DFT results

| Formula | Symmetry | System | Functional | Remark | Highest zone-center phonon [cm⁻¹] | measured |
|---|---|---|---|---|---|---|
| α-TiPt | - | +1% biaxial strain in the (001) plane | r²SCAN | without LO-TO splitting | 244 | - |
| Ti4SnC2Se | P-6m2 | - | MACE-MPA-0 (machine-learned potential) | without LO-TO splitting | 509 | - |
| In₃Ga₂N₅ | Imm2 | - | r²SCAN | without LO-TO splitting | 659 | - |
| A15 V₃Pt | - | -0.75% uniaxial strain along [110] | r²SCAN | without LO-TO splitting | 275 | - |
| Mg2SeTe | R-3m | - | WC | without LO-TO splitting | 310 | - |
| Ga₂AlPSb₂ | P3m1 | +1% biaxial strain in the (10-10) plane | r²SCAN | without LO-TO splitting | 345 | - |
| Mo₄W₅ | P3̄m1 | - | EAM (force field) | without LO-TO splitting | 257 | - |
| Au₃Sn | Pmmn | - | PET-OMAD-S (machine-learned potential) | without LO-TO splitting | 143 | - |
| delafossite CuGaO₂ | - | - | r²SCAN | without LO-TO splitting | 726 | highest zone-centre phonon 729 cm⁻¹ (rhombohedral delafossite, Raman spectroscopy) |
| CsKO | R3m | - | PBEsol | without LO-TO splitting | 272 | - |
| α-MgCl₂ | - | +3.6% shear strain between [1-100] and [11-20] | rVV10 | without LO-TO splitting | 336 | - |
| LaVO₄ | I4₁/a | - | CAM-B3LYP | without LO-TO splitting | 893 | LaVO4 (P21/c): highest zone-centre phonon 882 cm⁻¹ (single crystal, polarized Raman) |
| Hf2CN4 | P-3m1 | - | r²SCAN | without LO-TO splitting | 2145 | - |
| Hf₅Cd | P4/mmm | +1% uniaxial strain along [100] | PBEsol | without LO-TO splitting | 144 | - |
| Ba₂HgCu | R3m | - | MACE-MPA-0 (machine-learned potential) | without LO-TO splitting | 107 | - |
| BaGeAs2O8 | C2/m | +1% biaxial strain in the (001) plane | r²SCAN | without LO-TO splitting | 928 | - |
| gray As | R-3m | -2% uniaxial strain along [11-20] | LDA | without LO-TO splitting | 234 | unstrained As (R-3m): highest zone-centre phonon 257 cm⁻¹ (A1g mode, crystalline As, Raman spectroscopy) |
| Hf₂TaNbC₄ | I4/mmm | - | PBEsol | without LO-TO splitting | 678 | - |
| Mo₂B₃ | Imm2 | - | r²SCAN | without LO-TO splitting | 811 | - |
| BeO | P42/mnm | +1.5% uniaxial strain along [100] | LDA | without LO-TO splitting | 986 | unstrained BeO (bromellite, P63mc): highest zone-centre phonon 1097 cm⁻¹ (Raman) |
| In₃Al₂N₂P₃ | R3m | +1.2% uniaxial strain along [1-100] | r²SCAN | without LO-TO splitting | 705 | - |
| CdZn₆O₇ | R3m | - | PBEsol | without LO-TO splitting | 569 | - |
| GaAl2P2As | P3m1 | at 0.5 GPa | PBEsol | without LO-TO splitting | 435 | - |
| Ta₂P₃ | P6̄m2 | on the lattice of Mo2P3 | r²SCAN | without LO-TO splitting | 644 | - |
| antiperovskite Sr₃SnO | Pm3̄m | +1.6% uniaxial strain along [001] | MACE-MPA-0+D3(BJ) (machine-learned potential) | without LO-TO splitting | 239 | - |
| ε-Ni₃N | - | -1.2% biaxial strain in the (10-10) plane | r²SCAN | without LO-TO splitting | 632 | - |
| ZnSeF | C2 | +0.8% biaxial strain in the (001) plane | HSE06 | without LO-TO splitting | 497 | - |
| TaPd | P4/nmm | -1.6% uniaxial strain along [100] | HSE06 | without LO-TO splitting | 206 | - |
| InB₃As₄ | R3m | at 10 GPa | PBEsol | without LO-TO splitting | 738 | - |
| Cd₇ZnSe₈ | P3m1 | - | PET-MAD-S 1.6 (machine-learned potential) | without LO-TO splitting | 222 | - |
| MgLaPt₂P₂ | P3̄m1 | on the lattice of MgLaNi2P2 | HSEsol | without LO-TO splitting | 391 | - |
| Sn₂SiGe₅ | Cm | +3% biaxial strain in the (001) plane | PET-MAD-S 1.6 (machine-learned potential) | without LO-TO splitting | 358 | - |